{"compound": "MnFePtNi", "space_group": "P4mm", "system": "(110) surface, 9.5 Å film", "method": "PBEsol", "avg. NN distance r_NN [angstrom]": 2.467, "film thickness measured between the outermost atomic centers [angstrom]": 7.972, "shortest interatomic distance [angstrom]": 2.356}
{"compound": "Ti2CN", "space_group": "P4/mmm, #123", "system": "(110)-oriented surface, 8.5 Å slab", "method": "LDA", "WF [eV]": 3.73}
{"compound": "CdSn2O3", "space_group": "C2/m, #12", "system": "(100)-oriented surface, 13.7 Å slab", "method": "PBE", "γ_surf [J/m2]": 0.46}
{"compound": "zinc-blende CdS", "space_group": "F-43m, #216", "system": "(110)-oriented surface, 8.4 Å slab", "method": "PW91", "remark": "doubtful: it includes the strain energy of another functional's geometry", "γ_surf [J/m2]": 0.43}
{"compound": "fcc Ca", "space_group": "Fm-3m", "system": "(110) surface, 7.8 Å film", "method": "r2SCAN", "WF [eV]": 2.79, "experimental value": "Ca (Fm-3m): work function = 2.87 eV (photoelectric)"}
{"compound": "vacancy-ordered double perovskite Rb2PtCl6", "system": "Ba substituting for Rb (Ba_Rb), on 1 of 8 sublattice sites", "method": "PBEsol", "cell length a [angstrom]": 9.795, "mean distance between the dopant and its 12 nearest neighbours [angstrom]": 3.355, "relative change in volume per atom [%]": -2.693}
{"compound": "AuSb2", "space_group": "Pa-3, #205", "method": "PBE", "N(E) within ~0.4 eV of E_F [states/eV per atom]": 0.426}
{"compound": "zincblende MgS", "method": "LDA", "volume per atom [Å³/atom]": 22.4, "experimental value": "MgS (Fm-3m): volume = 17.61 Å³/atom (diffraction)"}
{"compound": "CdZnSSe", "space_group": "R3m", "system": "neutral Zn vacancy, 28-atom cell", "method": "LDA", "net μ_spin per cell [μB]": 0.000, "largest atomic spin magnetic moment [μB]": 0.000}
{"compound": "Ti2Pt6Si7Ge", "space_group": "P1, #1", "system": "well-separated dopants", "method": "PBEsol", "N(E) within ~0.4 eV of E_F [states/eV per atom]": 0.495}
{"compound": "Cd3ZnS4", "space_group": "P-43m, #215", "method": "HSE06@PBE", "calculated energy gap [eV]": 2.31}
{"compound": "SiGe3N4O2", "space_group": "P1, #1", "system": "neutral Ge vacancy (V_Ge) (site 1 of 3), 30-site supercell, all Δμ = 0 relative to the elemental phases", "method": "PBEsol", "formation enthalpy [eV]": 10.22}
{"compound": "S", "space_group": "P3221, #154", "system": "substitutional Bi (Bi_S), on 1 of 27 sublattice sites", "method": "PBE", "substitution energy E_sub [eV]": 0.44}
{"compound": "Cs2BrCl", "space_group": "R-3m, #166", "system": "(11-20)-oriented surface, 5.0 Å slab", "method": "PBE", "remark": "doubtful: it includes the strain energy of another functional's geometry", "γ_surf [J/m2]": 0.14}
{"compound": "Cs2PtC2", "space_group": "P-3m1, #164", "system": "(11-20)-oriented surface, 5.8 Å slab", "method": "PBE0@PBE", "electron affinity [eV]": 0.39}
{"compound": "MoSeTe", "space_group": "P63mc, #186", "method": "r2SCAN", "remark": "doubtful: it includes the strain energy of another functional's geometry", "heat of formation [eV/atom]": -0.47}